Computed values

formula	space group	case	expt.	method	result
Cs4HClBr2	P2/m, No. 10	Cl-site Te (Te(Cl)), 1 out of 4	-	r2SCAN	length of lattice vector a 8.754 angstrom; lattice parameter b 5.046 angstrom; c 8.678 angstrom; average distance from the dopant site to its 6 nearest neighbors 3.731 angstrom; relative change in mean atomic volume 3.115 %
Cs2CdS2	Ibam, No. 72	Cd-site Cu (Cu(Cd)), 1 out of 6	-	HSE06	length of lattice vector a 7.389 angstrom; lattice parameter b 13.99 angstrom; c 6.771 angstrom; average distance from the dopant site to its 4 nearest neighbors 2.389 angstrom; relative change in mean atomic volume -1.370 %
Hf5Te4	I4/m, No. 87	Hf-site Sb (Sb(Hf)) (12-fold site), 1 out of 15	-	r2SCAN	length of lattice vector a 10.84 angstrom; c 3.719 angstrom; average distance from the dopant site to its 12 nearest neighbors 3.155 angstrom; relative change in mean atomic volume 0.238 %
hexagonal zirconium(II) oxide	P-62m, No. 189	Zr-site Sc (Sc(Zr)) (6-fold site), Sc doping level: 5.56%	-	r2SCAN	length of lattice vector a 5.302 angstrom; c 3.159 angstrom; average distance from the dopant site to its 6 nearest neighbors 2.245 angstrom; relative change in mean atomic volume -0.401 %
CeCuOTe	P4/nmm, No. 129	-	a = 4.15 Å (single crystal, 153 K, single-crystal X-ray diffraction)	PBEsol	length of lattice vector a 4.031 angstrom; c 9.216 angstrom; theoretical density 7.701 g/cm^3; mean NN distance 2.481 angstrom; mean bond length at the Te site for 4-fold coordination 2.621 angstrom
HfAu5Zn4	P4/mmm, No. 123	Zn-site Hg (Hg(Zn)) (site 1 of 2), 1 out of 16	-	r2SCAN	length of lattice vector a 3.167 angstrom; c 16.49 angstrom; average distance from the dopant site to its 8 nearest neighbors 2.882 angstrom; relative change in mean atomic volume 1.401 %
MgNi2AuN	P4/mmm, No. 123	Mg-site Sn (Sn(Mg)), 1 out of 6	-	r2SCAN	length of lattice vector a 3.816 angstrom; c 4.224 angstrom; average distance from the dopant site to its 2 nearest neighbors 2.236 angstrom; relative change in mean atomic volume 2.400 %
Cs2NaIrCl6	P-3m1, No. 164	Cl-site O (O(Cl)), 1 out of 18	-	HSE06	length of lattice vector a 7.345 angstrom; c 6.642 angstrom; average nearest-neighbor distance at the doped site 1.874 angstrom; relative change in mean atomic volume -1.668 %
Au5GaSn4	P1, No. 1	Sn-site As (As(Sn)) (site 2 of 4), 1 out of 12	-	r2SCAN	length of lattice vector a 5.569 angstrom; lattice parameter b 6.265 angstrom; c 6.993 angstrom; average distance from the dopant site to its 7 nearest neighbors 2.924 angstrom; relative change in mean atomic volume -0.246 %
Ir2Co2NiAl5	-	(110)-cut slab, film thickness ca. 8 Å, Miller indices {101} referred to the underlying tetragonal lattice	-	PBEsol	length of lattice vector a 6.596 angstrom; lattice parameter b 7.050 angstrom; mean NN distance 2.422 angstrom; out-of-plane distance between the outermost atoms 7.126 angstrom
Ir2Ga	P2/m, No. 10	Ir-site Rh (Rh(Ir)) (next to 6 Ga and 7 Ir), 1 out of 16	-	r2SCAN	length of lattice vector a 4.616 angstrom; lattice parameter b 2.803 angstrom; c 6.577 angstrom; average distance from the dopant site to its 13 nearest neighbors 2.761 angstrom; relative change in mean atomic volume -0.150 %
AgNCO	P21/m	Te substituting for Ag, 1 in 8	-	r2SCAN+D3(BJ)	length of lattice vector a 3.280 angstrom; lattice parameter b 6.189 angstrom; c 5.888 angstrom; average distance from the dopant site to its 2 nearest neighbors 2.280 angstrom; relative change in mean atomic volume 4.926 %
MgCd2Se3	C2/m, No. 12	-	-	r2SCAN	length of lattice vector a 13.18 angstrom; lattice parameter b 3.974 angstrom; c 11.25 angstrom
Na2LiIrCl6	R3, No. 146	-	-	r2SCAN	length of lattice vector a 6.448 angstrom; c 19.74 angstrom
Rb4AuBr2Cl	P2/m, No. 10	-	-	r2SCAN	length of lattice vector a 8.395 angstrom; lattice parameter b 4.839 angstrom; c 8.419 angstrom; theoretical density 3.778 g/cm^3; mean NN distance 3.401 angstrom; angle between the a and c axes of the conventional cell 109.4 °
Mn3FeNi12	Cmmm	-	-	r2SCAN	length of lattice vector a 7.080 angstrom; lattice parameter b 14.16 angstrom; c 3.539 angstrom
Ni4Cu	I4/m	-	-	PBEsol	length of lattice vector a 5.503 angstrom; c 3.481 angstrom; theoretical density 9.399 g/cm^3; mean NN distance 2.445 angstrom; shortest nearest-neighbor distance 2.442 angstrom
Cu5Se2O	P21/m, No. 11	-	-	PBEsol	length of lattice vector a 3.838 angstrom; lattice parameter b 11.51 angstrom; c 6.095 angstrom
Ga4Al4N7P	Pm, No. 6	-	-	r2SCAN	length of lattice vector a 5.603 angstrom; lattice parameter b 3.234 angstrom; c 10.54 angstrom
Ba2Nb13AgO18	Fmm2, No. 42	-	-	r2SCAN	length of lattice vector a 8.296 angstrom; lattice parameter b 8.477 angstrom; c 25.16 angstrom
Fe5NiB6	Amm2, No. 38	B-site Se (Se(B)) (site 1 of 4), 1 out of 18	-	PBEsol	length of lattice vector a 9.349 angstrom; lattice parameter b 2.805 angstrom; c 7.293 angstrom; average distance from the dopant site to its 9 nearest neighbors 2.226 angstrom; relative change in mean atomic volume 3.527 %
Mo2S3Se	R3m, No. 160	Se-site As (As(Se)) (site 1 of 2), 1 out of 6	-	r2SCAN+D3(BJ)	length of lattice vector a 3.209 angstrom; c 73.88 angstrom; average distance from the dopant site to its 3 nearest neighbors 2.527 angstrom; relative change in mean atomic volume -0.847 %
Zr4N	Pm-3m, No. 221	-	-	r2SCAN	length of lattice vector a 4.560 angstrom
lithium yttrium double tungstate (LiYW2O8)	P2/c, No. 13	-	a = 5.004 Å (single crystal, 300 K, single-crystal X-ray diffraction, on the paper's own axes)	r2SCAN	length of lattice vector a 4.974 angstrom; lattice parameter b 5.889 angstrom; c 10.89 angstrom